Simulation summary

A neutral Pb self-interstitial (Pb_i) in CdPb2SSe2 (space group I4mm) (supercell size: 30 atoms, reference: pure elements) was studied in r²SCAN, where its ΔEf equals 3.1 eV.
the (11-20) AsBNb2 surface (space group P63/mmc) (6.7 Å thick film) was studied in SevenNet-0 (machine-learned potential), where its surface formation energy equals 2.1 J/m².
Sb substituting for Sn in Ta5VSn2 (space group P-4m2) (1 in 8) was studied in PBEsol, where its D(E) averaged from about 0.4 eV below to about 0.4 eV above EF equals 1.035 states/eV per atom.
The (110) surface of TaO2 (space group I41/a) (6.8 Å film) was studied in HSE06, where its electron affinity χ equals 3.4 eV.
Within PBEsol, the (001) C5HfNb2Ta2 surface (space group C2/m) (10.0 Å thick film) is found to have a work function of 3.9 eV.
Within PBEsol, Ag4In8Sr (space group C2/m) is found to have a D(E) averaged from about 0.4 eV below to about 0.4 eV above EF of 0.327 states/eV per atom.
Within SevenNet-l3i5 (machine-learned potential), a neutral P monovacancy (V_P) in P2Ru2Yb (space group I4/mmm) (supercell size: 25 atoms, reference: pure elements) is found to have a ΔEf of 3.8 eV.
Au3Sr (space group R-3m) was studied in PET-OMat-S (machine-learned potential), where its second-order elastic constant C44 equals 14.86 GPa, its isotropic Poisson ratio (VRH) equals 0.371, its vL (polycrystal) equals 2.595 km/s, its transverse sound velocity vt of the polycrystalline aggregate equals 1.176 km/s and its Debye temperature derived from elastic moduli equals 135.5 K.
Within PBEsol, UNCl (uranium nitride chloride) (space group P4/nmm) is found to have a magnetic moment of 0.7 Bohr magnetons per atom.
Bi4NiPd3Zr4 (space group Fmm2) was studied in r²SCAN+D3(BJ), where its D(E) averaged from about 0.4 eV below to about 0.4 eV above EF equals 0.678 states/eV per atom.
CuSc3Si2Zn3 (space group P-62m) was studied in WC, where its D(E) averaged from about 0.4 eV below to about 0.4 eV above EF equals 0.330 states/eV per atom.
Within r²SCAN+D3(BJ)-ATM, a neutral Cu vacancy in Ag7Cu (space group Cmmm) (32-atom cell) is found to have a D(E) averaged from about 0.4 eV below to about 0.4 eV above EF of 0.247 states/eV per atom.
A Sn substitutional on Fe (Sn_Fe) in B20 iron monosilicide (1 of 16 replaced) was studied in r²SCAN+rVV10 (remark: doubtful: the cell isn't fully relaxed), where its calculated energy gap between occupied and unoccupied states equals 0.000 eV.
A Na substitutional on Sn (Na_Sn) in NiAs-type PtSn (space group P63/mmc) (1 of 16 replaced) was studied in r²SCAN, where its substitutional energy equals 0.8 eV.
Within r²SCAN+D3(BJ)-ATM, a neutral B-on-P antisite (site 2 of 6) in GaAlBP3 (space group P3m1) (48-atom cell, from the pure elements) is found to have a ΔEf of 3.0 eV.
The (100) surface of In3PAs2 (space group Imm2) (4.3 Å film) was studied in HSE06, where its valence band maximum below the vacuum level equals 5.6 eV.
Within SG4, a Se substitutional on P (Se_P) (next to 1 Al and 3 In) in Al2In3NP4 (space group Cm) (1 of 12 replaced) is found to have a calculated largest gap near EF of 0.280 eV and a calculated energy gap between occupied and unoccupied states of 0.000 eV.
Within r²SCAN, a (100) surface slab of AgMgSr (thickness t ≈ 9 Å (ordered-cell indices), Cd substitution at the outermost Ag sites) is found to have a D(E) averaged from about 0.2 eV below to about 0.2 eV above EF of 0.742 states/eV per atom.
Within r²SCAN, Co6Ru (space group R-3) is found to have a lattice parameter a of 6.691 Å, a lattice parameter c of 6.197 Å, a density of 9.426 g/cm3, an average nearest-neighbour interatomic distance of 2.484 Å and a minimum nearest-neighbour distance of 2.474 Å.
Ge3Ru6SiW2 (space group I4mm) was studied in r²SCAN, where its density equals 12.28 g/cm3, its average nearest-neighbour interatomic distance equals 2.570 Å, its lattice parameter a equals 4.126 Å, its lattice parameter c equals 19.38 Å, its average bond length from Si to its 8 closest atoms equals 2.535 Å and its average bond length from Ge to its 8 closest atoms equals 2.559 Å.
Within DSH, a neutral Ge-on-Sn antisite defect (Ge_Sn) in GeHfO8Sn2 (space group Immm) (supercell size: 24 atoms) is found to have a calculated largest gap near EF of 4.074 eV and a calculated energy gap between occupied and unoccupied states of 4.074 eV.
Within HSE06, the (110) surface of MgZnSi2O6 (space group C2/c) (12.9 Å film) is found to have a calculated smallest valence-to-conduction band gap at the same k-point of 5.140 eV.
Within SOGGA11, a neutral Sc vacancy in ScRhPt2 (space group P4/mmm) (32-atom cell) is found to have a D(E) averaged from about 0.4 eV below to about 0.4 eV above EF of 0.903 states/eV per atom.
Cu6HfNi4Zr (space group Immm) was studied in r²SCAN, where its volume equals 13 Å³ per atom.
Within PBEsol, 2H delafossite copper aluminum dioxide is found to have a volume of 10 Å³ per atom. When CuAlO2 (P63/mmc) is measured, the volume is 9.99 Å³/atom (diffraction).
Within HSE06, CaF6Sb (space group R-3) (remark: doubtful: it includes the strain energy of another functional's geometry) is found to have a ΔEf of -2.9 eV per atom.
alpha″-Fe8N was studied in r²SCAN+SOC, where its calculated energy gap equals 0.0 eV.
Within r²SCAN+D3(BJ), a Zr substitutional on vanadium (Zr_V) in Cl6TiV (space group C2/m) (1 of 4 replaced) is found to have a calculated largest gap near EF of 0.640 eV and a calculated energy gap between occupied and unoccupied states of 0.640 eV.
Within PBEsol, the (10-10) IrNpSn surface (space group P-62m) (6.3 Å thick film) is found to have a surface formation energy of 1.6 J/m².
Within r²SCAN, Cs2Ag2HfSe4 (space group C222) is found to have a lattice parameter a of 6.336 Å, a unit-cell parameter b of 14.49 Å and a lattice parameter c of 6.317 Å.
Within r²SCAN, GaTi2Zn (space group P4/mmm) is found to have a D(E) averaged from about 0.4 eV below to about 0.4 eV above EF of 0.790 states/eV per atom.
LaScTiIr2 (space group I-4m2) was studied in r²SCAN, where its lattice parameter a equals 4.292 Å, its lattice parameter c equals 11.39 Å, its density equals 9.752 g/cm3, its average nearest-neighbour interatomic distance equals 2.761 Å and its minimum nearest-neighbour distance equals 2.622 Å.